{"compound": "Ti2NBr", "space_group": "P-6m2, No. 187", "system": "C replacing N, at a (0001) biaxial strain of -1% (ordered structure's axes), site fraction 1/9", "method": "DFT (r2SCAN)", "density of states within about 0.4 eV of the Fermi energy [states/eV per atom]": 0.492}
{"compound": "δ-WN", "space_group": "P-6m2", "system": "(11-20) surface, 5.7 Å film", "method": "DFT (PBEsol)", "electron work function [eV]": 4.54, "experiment": "WN (phase not stated): work function 5 eV"}
{"compound": "bcc indium(001) slab", "system": "5.6 Å thin film", "method": "DFT (r2SCAN)", "density of states within about 0.2 eV of the Fermi energy [states/eV per atom]": 0.555}
{"compound": "Sn2GeSi(010) slab", "space_group": "Cm, No. 8", "system": "8.3 Å thin film", "method": "DFT (PBEsol)", "surface energy per unit area [J m-2]": 0.65}
{"compound": "AgO (silver(II) oxide)", "space_group": "P4_2/mmc, No. 131", "system": "neutral vacant Ag site, 32-atom simulation cell", "method": "DFT (PBE)", "density of states within about 0.4 eV of the Fermi energy [states/eV per atom]": 0.483}
{"compound": "ScBSe3", "space_group": "I-4m2", "system": "Ge substituting for B, under -1.5% of biaxial strain in the (001) plane (on the ordered crystal's own axes), 1 in 5", "method": "DFT (LDA)", "remark": "doubtful: the average over energy may be far from the value at the Fermi level itself, and can even change the other way", "density of states within about 0.4 eV of the Fermi energy [states/eV per atom]": 0.278}
{"compound": "LaPtGe", "space_group": "I41md", "system": "(110) surface, 4.6 Å film", "method": "DFT (r2SCAN)", "density of states within about 0.2 eV of the Fermi energy [states/eV per atom]": 0.533}
{"compound": "TiHfCN", "space_group": "R3m, No. 160", "system": "neutral C-on-N antisite defect, 28-atom cell, chemical potentials of the pure elements", "method": "PET-MAD-S 1.6 (machine-learned potential)", "ΔE_f [eV]": 1.81}
{"compound": "AlAs (aluminum arsenide)", "system": "(110) surface, 10.0 Å thin film", "method": "r2SCAN+D3(BJ)", "calculated E_gap [eV]": 1.15, "experiment": "bulk AlAs (F-43m): band gap 2.17 eV (298 K)"}
{"compound": "InGa3Al2P6", "space_group": "P3m1, No. 156", "system": "neutral In-on-Ga antisite defect (site 2 of 3), 36-atom cell, chemical potentials of the pure elements", "method": "MACE-MPA-0 (machine-learned potential)", "ΔE_f [eV]": 0.49}
{"compound": "Si2C (disilicon carbide)", "space_group": "C222_1, No. 20", "system": "(010) surface, 7.3 Å thin film", "method": "DFT (r2SCAN)", "remark": "doubtful: it includes the strain energy of another functional's geometry", "surface energy per unit area [J m-2]": 1.58}
{"compound": "FeNiB2", "space_group": "Pmn2_1, No. 31", "method": "RPBE", "remark": "doubtful", "density of states within about 0.2 eV of the Fermi energy [states/eV per atom]": 0.291}
{"compound": "chalcopyrite copper indium sulfide(110) slab", "space_group": "I-42d, No. 122", "system": "5.9 Å thin film", "method": "hybrid DFT (HSE06)", "EA [eV]": 3.98, "experiment": "CuInS2 (chalcopyrite, I-42d): electron affinity 4.04 eV"}
{"compound": "1T-zirconium ditelluride", "system": "Bi replacing Te, 1-in-18 replacement", "method": "PBE+D3(BJ)", "substitutional energy [eV]": 1.37}
{"compound": "Ge2SiC", "space_group": "Cm", "system": "(010) surface, 4.7 Å film", "method": "DFT (r2SCAN)", "calculated E_gap [eV]": 0.00}
{"compound": "face-centered cubic strontium", "method": "DFT (PBE)", "remark": "doubtful: differences from other cells or methods may come from unequal k-meshes, smearings or other settings", "bulk modulus K [GPa]": 12, "experiment": "bulk modulus 11.6 GPa (300 K)"}
{"compound": "TiNiSi2", "space_group": "Pmn21", "system": "(100) surface, 5.7 Å film", "method": "vdW-DF2", "electron work function [eV]": 4.40}
{"compound": "MnSn2", "space_group": "I4/mcm", "system": "(101) surface, 4.1 Å film", "method": "DFT (r2SCAN)", "net magnetic moment μ [μ_B/atom]": 1.11}
{"compound": "InAlSeTe", "space_group": "Pm, No. 6", "method": "PBE+D3(BJ)", "remark": "doubtful", "static relative permittivity": 11.0}
{"compound": "Ba2SrTi3O9", "space_group": "P4mm, No. 99", "system": "neutral vacant O site (site 4 of 6), 30-atom cell, chemical potentials of the pure elements", "method": "AM05", "remark": "doubtful: it includes the strain energy of another functional's geometry", "ΔE_f [eV]": 5.32}
{"compound": "SnSi3C4", "space_group": "P3m1", "system": "(11-20) surface, 8.0 Å film", "method": "DFT (LDA)", "calculated minimum vertical band gap [eV]": 0.354}
{"compound": "SrCuO2", "space_group": "Cmcm", "system": "P substituting for O (3-fold site), 6.25% P", "method": "DFT (PBE)", "density of states within about 0.4 eV of the Fermi energy [states/eV per atom]": 0.239}
{"compound": "Pd5Cu2", "space_group": "C2/m, No. 12", "method": "DFT (PBEsol)", "density of states within about 0.2 eV of the Fermi energy [states/eV per atom]": 1.271}
{"compound": "Ag4SO", "space_group": "P-43m", "method": "BLYP", "E_form [eV/atom]": -0.19}
{"compound": "wolframite-type scandium tantalate(001) slab", "system": "7.7 Å thin film", "method": "SevenNet-l3i5+D3(BJ) (machine-learned potential)", "surface energy per unit area [J m-2]": 1.65}
{"compound": "ScInN2(11-20) slab", "space_group": "R-3m, No. 166", "system": "14.8 Å thin film", "method": "DFT (LDA)", "remark": "doubtful: it includes the strain energy of another functional's geometry", "surface energy per unit area [J m-2]": 2.43}
{"compound": "C3Si3N8", "space_group": "Pm", "method": "DFT (PBEsol)", "unit-cell edge length a [angstrom]": 6.924, "unit-cell edge length b [angstrom]": 2.669, "lattice parameter c [angstrom]": 7.065}
{"compound": "In2Al4P3As3", "space_group": "Cm, No. 8", "method": "PET-OMat-S (machine-learned potential)", "E_form [eV/atom]": -0.43}
{"compound": "VMoGe4(010) slab", "space_group": "P2_1/m, No. 11", "system": "6.9 Å thin film", "method": "DFT (PBEsol)", "remark": "doubtful: it includes the strain energy of another functional's geometry", "surface energy per unit area [J m-2]": 1.90}
{"compound": "L10 NiFe", "space_group": "P4/mmm", "method": "EAM (force field)", "mean atomic volume [Å³/atom]": 10.3, "experiment": "volume 11.49 Å³/atom (diffraction)"}
{"compound": "CdHgZn2S4(11-20) slab", "space_group": "P3m1, No. 156", "system": "3.9 Å thin film", "method": "HSE06@PBE", "calculated minimum vertical band gap [eV]": 3.455}
{"compound": "CuScSe2", "space_group": "I-42d, No. 122", "system": "Cd replacing Sc, Cd doping level: 12.5%", "method": "DFT (LDA)", "remark": "doubtful", "net spin magnetisation per cell [Bohr magnetons]": 0.007, "largest single-site spin moment (m_max) [Bohr magnetons]": 0.001}